Calculated properties

We ran r2SCAN on K$_{2}$Na$_{3}$TlO$_{4}$ (Pmc2$_{1}$, orthorhombic) and found that its volume is 17 A^3/atom. We ran PBEsol on LiCaGe$_{2}$ (Pnma, orthorhombic) and found that its volume is 20 A^3/atom. Experiment gives LiCaGe2 (Pnma) a volume of 21.35 Å³/atom (diffraction). We ran r²SCAN+rVV10 on Bi$_{2}$ThB$_{2}$O$_{8}$ (R-3m, rhombohedral) and found that its volume is 11 A^3/atom. When BaTeO$_{3}$ (R3m, rhombohedral) is calculated with r2SCAN, the volume is 18 A^3/atom. In the lab, BaTeO3 (P21/m) shows a volume of 18.76 Å³/atom (diffraction). We ran r²SCAN+rVV10 on Y2O2(O2) (C2/m) and found that its volume is 13 A^3/atom. In experiments on Y2O2(O2) (P21/c), the volume is 17.16 Å³/atom (diffraction). When Cs$_{2}$TaVN$_{4}$ (I-4, tetragonal) is calculated with LDA, the volume is 19 A^3/atom. When Hg$_{3}$(BO$_{3}$)Cl (R3m, rhombohedral) is calculated with r²SCAN+rVV10, the volume is 20 A^3/atom. We ran r²SCAN+rVV10 on RbHTe (Pmc2$_{1}$, orthorhombic) and found that its volume is 29 A^3/atom.